GGA-PBE run on Ti3VO8 in Cm (remark: doubtful) finished: orientationally averaged effective hole mass (harmonic average) = 4.387 m₀
GGA-PBEsol run on zircon-type ScAsO4 in I41/amd finished: formation energy from the elements = -2.32 eV/atom
r²SCAN run on Ga3AlN3P(010) in Cm, 6.7 Å thick film finished: mean nearest-neighbour distance = 1.917 Å, film thickness t from the outermost nuclear positions = 6.451 Å, shortest nearest-neighbor distance = 1.814 Å
GGA-PBEsol run on wurtzite GaN in P63mc, (10-10) surface, 11.0 Å film finished: CBM depth below vacuum = 4.12 eV [measured: electron affinity = 4.06 eV ((10-10) face, scanning tunnelling spectroscopy in vacuum)]
EAM (force field) run on FePd in R-3m, (11-20) surface, 6.7 Å film finished: γ_surf = 1.82 J/m²
GGA-PBE run on delta′-niobium nitride(10-10) in P63/mmc, 7.6 Å thick film finished: vacuum work function = 3.48 eV [measured: NbN (phase not stated): work function = 3.92 eV]
GGA-PBE run on MgI2 (magnesium iodide), Cl(I) in a sheet, 1-in-24 replacement finished: cell length a = 4.179 Å, thickness excluding van der Waals radii = 3.455 Å, mean dopant-site bond length (CN = 3) = 2.592 Å, areal strain based on area per atom = -1.043 %
GGA-PBEsol run on Sn2GeSeTe2 in P3m1, neutral Sn vacancy (next to 6 Te), 24-atom cell, from the pure elements (remark: doubtful) finished: energy of formation = 0.84 eV
LDA run on BaTaO3 in Pm-3m finished: volume per atom = 13.2 A^3/atom
Tersoff (force field) run on β-beryllium oxide(001), 4.0 Å thick film finished: γ_surf = 1.58 J/m²
GGA-PBE run on TaNb2Co3Ge2Si in Amm2 (remark: doubtful: it includes the strain energy of another functional's geometry) finished: E_mix (ref. Nb3Co3Ge2Si and Ta3Co3Ge2Si, both P-62m) = -0.851 meV atom⁻¹
revPBE+D3(BJ) run on rhombohedral antimony(11-20) in R-3m, 10.9 Å thick film (remark: doubtful: it includes the strain energy of another functional's geometry) finished: γ_surf = 0.83 J/m²